When rhombohedral TiAlO3 (space group R3c) is calculated with DFT (PBEsol), the formation energy per atom is -3.0 eV atom⁻¹.
We ran PBE0@PBE on the point defect Cd_Na in trigonal K2NaCl3 (space group P-3m1) (1 out of 4) and found that its calculated largest eigenvalue gap in the neighborhood of the Fermi level is 3.490 eV, its calculated electronic gap between occupied and empty levels is 1.593 eV, its net spin magnetic moment per cell is 0.982 μB and its maximum spin magnetic moment on a single atom is 0.251 μB.
We ran r2SCAN meta-GGA on the point defect Ga_Ge in α-cristobalite GeO2 (space group P41212) (x_Ga = 12.5%) and found that its net spin magnetic moment per cell is 1 μB and its maximum spin magnetic moment on a single atom is 0.134 μB.
When the (110) GaP surface (7.7 Å thick film) is calculated with DFT (PBE), the electron affinity is 4.1 eV. Experiment gives the (110) surface of GaP (F-43m) an electron affinity of 3.74 eV ((110) face, photoemission ionisation energy less the band gap).